Calculated properties

formula & symmetry & lab value & theory & remark & ΔE$_{f}$ [eV/atom] \\
\hline
3C-SiC & F-43m & formation enthalpy = -65.3 kJ/mol (cubic, beta, 298.15 K) & PBE & doubtful: it includes the strain energy of another functional's geometry & -0.23 \\
CdSb & Pbca & formation enthalpy = -14.4 kJ/mol, or -0.0746 eV/atom (298 K) & PET-OMAD-S+D3(BJ) (machine-learned potential) & - & 0.04 \\
coesite (SiO$_{2}$) & - & formation enthalpy = -906.31 kJ/mol (coesite, 298 K) & MACE-MPA-0 (machine-learned potential) & - & -2.94 \\
Cl3 In4 N3 & Cm, No. 8 & - & PBEsol & - & -0.17 \\
Hf3 S4 Se2 & C2/m, No. 12 & - & PBE+D3(BJ) & - & -1.57 \\
Cu1 Ge1 In1 O6 Sn1 & R3, No. 146 & - & LDA & doubtful: it includes the strain energy of another functional's geometry & -1.65 \\
F4 Na1 Y1 & R$\bar{3}$m, No. 166 & F4 Na1 Y1 (alloy, P-6): formation enthalpy = -2311 kJ/mol, or -3.992 eV/atom (298 K, oxide melt solution calorimetry) & PBE & doubtful: it includes the strain energy of another functional's geometry & -3.62 \\
ordered MgGe$_{0.5}$Sn$_{0.5}$N$_{2}$ & Pc, No. 7 & - & optB88-vdW & doubtful: it includes the strain energy of another functional's geometry & -0.58 \\
In9AlGa2As12 & Cm & - & PBE & - & -0.26 \\
ordered Sc$_{0.6}$Al$_{0.4}$N & I4/mmm, No. 139 & - & PBEsol & - & -1.67 \\
ordered Zr$_{0.5}$Ti$_{0.5}$N & P4/mmm, No. 123 & - & PBE & - & -1.68 \\
K2 O3 Si1 & Cmcm, No. 63 & K2 O3 Si1 (orthorhombic): formation enthalpy = -1542 kJ/mol, or -2.664 eV/atom & LDA & - & -2.63 \\